Simulation summary

[HSE06] Ca₂Cu₂HfS₅ in No. 12: calculated direct gap Eg^dir = 1.22 eV
[r2SCANh] TiSn2O4 in P42/mbc: calculated direct gap Eg^dir = 1.91 eV, bandgap calculated with spin–orbit coupling (SOC) = 1.86 eV, crystallographic density Dx = 5.42 g/cm3, energy relative to competing phases = 38 meV atom⁻¹; vs expt.: band gap 1.5 eV (powder, surface photovoltage spectroscopy), optical gap 1.5 eV (roughly, the onset of the photovoltage, at an unstated temperature, by surface photovoltage spectroscopy, on a powder)